zincblende magnesium sulfide by G0W0 from r²SCAN => least direct gap by G0W0 from r2SCAN 5.59 eV, excess of the least direct gap over the band gap by G0W0 from r2SCAN 0.00 eV
SrThAs<sub>2</sub> (R-3m, #166), start: r²SCAN by G0W0 from r²SCAN => least direct gap by G0W0 from r2SCAN 1.21 eV, excess of the least direct gap over the band gap by G0W0 from r2SCAN 0.49 eV
rubidium hexafluorotantalate (R-3, #148) by G0W0 from r²SCAN => least direct gap by G0W0 from r2SCAN 11.13 eV, excess of the least direct gap over the band gap by G0W0 from r2SCAN 0.02 eV
cadmium disulfate (P-1, #2), start: r²SCAN by G0W0 from r²SCAN => least direct gap by G0W0 from r2SCAN 8.14 eV, excess of the least direct gap over the band gap by G0W0 from r2SCAN 0.02 eV
CsZnAuS<sub>2</sub> (Cmme, #67), start: r²SCAN by G0W0 from r²SCAN => least direct gap by G0W0 from r2SCAN 3.31 eV, excess of the least direct gap over the band gap by G0W0 from r2SCAN 0.05 eV
Sc2S3 (Fddd), start: r²SCAN by G0W0 from r²SCAN => least direct gap by G0W0 from r2SCAN 2.53 eV, excess of the least direct gap over the band gap by G0W0 from r2SCAN 0.03 eV; vs measured: band gap = 2.53 eV (powder, diffuse reflection spectroscopy)
tetragonal Cs2 Mg1 Si1 Te4 (#121), start: r²SCAN by G0W0 from r²SCAN => least direct gap by G0W0 from r2SCAN 3.15 eV, excess of the least direct gap over the band gap by G0W0 from r2SCAN 0.18 eV
Cs<sub>2</sub>CdS<sub>2</sub> (Ibam, #72), start: r²SCAN by G0W0 from r²SCAN => least direct gap by G0W0 from r2SCAN 4.00 eV, excess of the least direct gap over the band gap by G0W0 from r2SCAN 0.04 eV
NaInSe<sub>2</sub> (R-3m, #166), start: r²SCAN by G0W0 from r²SCAN => least direct gap by G0W0 from r2SCAN 2.54 eV, excess of the least direct gap over the band gap by G0W0 from r2SCAN 0.27 eV
silica (Ama2, #40) by G0W0 from r²SCAN => least direct gap by G0W0 from r2SCAN 9.68 eV, excess of the least direct gap over the band gap by G0W0 from r2SCAN 0.00 eV; vs measured: SiO2 (P42/mnm): optical gap = 8.75 eV (single crystal, 290 K, optical absorption threshold)
strontium hafnate (Imma, #74) by G0W0 from r²SCAN => least direct gap by G0W0 from r2SCAN 6.42 eV, excess of the least direct gap over the band gap by G0W0 from r2SCAN 0.10 eV; vs measured: SrHfO3 (Pnma): band gap = 6.1 eV (film, spectroscopic ellipsometry)
Li2MgGeO4 (Pmn21), start: r²SCAN by G0W0 from r²SCAN => least direct gap by G0W0 from r2SCAN 7.21 eV, excess of the least direct gap over the band gap by G0W0 from r2SCAN 0.00 eV; vs measured: band gap = 5.47 eV (orthorhombic Pmn2_1, powder, 300 K, diffuse reflectance spectroscopy)